{"compound": "Ca2KRbF6", "space_group": "Fm-3m", "method": "vdW-DF2", "Poisson's ratio (Hill average)": 0.274, "longitudinal speed of sound in a polycrystal [km/s]": 5.518, "transverse speed of sound in a polycrystal [km/s]": 3.079, "elastic Debye temperature [K]": 386.3}
{"compound": "NiCoHfY", "space_group": "Pmc2_1", "system": "uniaxially strained by +2.4% along [100]", "method": "DFT (LDA)", "density of states within about 0.2 eV of the Fermi level [states/eV per atom]": 0.742}
{"compound": "WSe2", "system": "sheet", "method": "DFT-PBE", "calculated band gap [eV]": 1.56}
{"compound": "Co4Ge7Si", "space_group": "C2", "system": "uniaxially strained by -1.5% along [100]", "method": "DFT-PBE", "calculated band gap [eV]": 0.00}
{"compound": "Ag5MnV", "space_group": "Cm", "method": "DFT-PBEsol", "remark": "not the ground state", "volume [Å³ per atom]": 16.1}
{"compound": "ZrSiO4", "space_group": "I-4m2", "method": "MACE-MPA-0+D3(BJ) (machine-learned potential)", "remark": "without LO-TO splitting", "top optical phonon [cm⁻¹]": 771, "measured": "ZrSiO4 (zircon, tetragonal, I41/amd): highest zone-centre phonon 1008 cm⁻¹ (Raman spectroscopy)"}
{"compound": "Zn3CdSO3", "space_group": "Pm", "method": "DFT (r2SCAN)", "remark": "without LO-TO splitting", "top optical phonon [cm⁻¹]": 546}
{"compound": "Ge2Si3C5", "space_group": "R3m", "method": "DFT (r2SCAN)", "volume [Å³ per atom]": 11.5}
{"compound": "Ti3HfO8", "space_group": "P2", "system": "uniaxially strained by +1% along [001]", "method": "DFT-PBEsol", "lattice constant a [Å]": 4.617, "lattice constant b [Å]": 5.542, "lattice constant c [Å]": 5.010, "density [g/cm³]": 5.831, "mean distance to the nearest neighbour [Å]": 1.894, "shortest distance from O to its first shell of neighbours [Å]": 1.862}
{"compound": "Ti2W2Si3Ge", "space_group": "Pmm2", "method": "revPBE", "density of states within about 0.2 eV of the Fermi level [states/eV per atom]": 0.420}
{"compound": "NbNaO3", "space_group": "P4/mbm", "system": "under 8 GPa pressure", "method": "DFT (LDA)", "calculated smallest direct gap [eV]": 2.188, "measured": "NbNaO3 (Pbcm) at ambient pressure: smallest direct gap 4.45 eV (295 K, spectroscopic ellipsometry)"}
{"compound": "BaSrTi2O6", "space_group": "Pm", "method": "GW (G0W0 from PBE)", "calculated smallest direct gap [eV]": 4.284, "measured": "BaSrTi2O6 (alloy, Pm-3m): smallest direct gap 3.96 eV (film, optical transmittance)"}
{"compound": "MoTaNb2P4", "space_group": "P-6m2", "method": "MACE-MPA-0 (machine-learned potential)", "elastic constant C44 [GPa]": 157.3}
{"compound": "α-AlLiO2", "space_group": "R-3m", "method": "DFT-PBEsol", "remark": "without LO-TO splitting", "top optical phonon [cm⁻¹]": 714}
{"compound": "Sr2InTaO6", "space_group": "I4/m", "method": "DFT-PBEsol", "remark": "without LO-TO splitting", "top optical phonon [cm⁻¹]": 815}
{"compound": "AlScY6N8", "space_group": "C2/m", "system": "(001)-plane biaxial strain: +0.5%", "method": "DFT-PBEsol", "longest distance from N to its first shell of neighbours [Å]": 2.418, "strain normal to the (001) plane [%]": -0.302}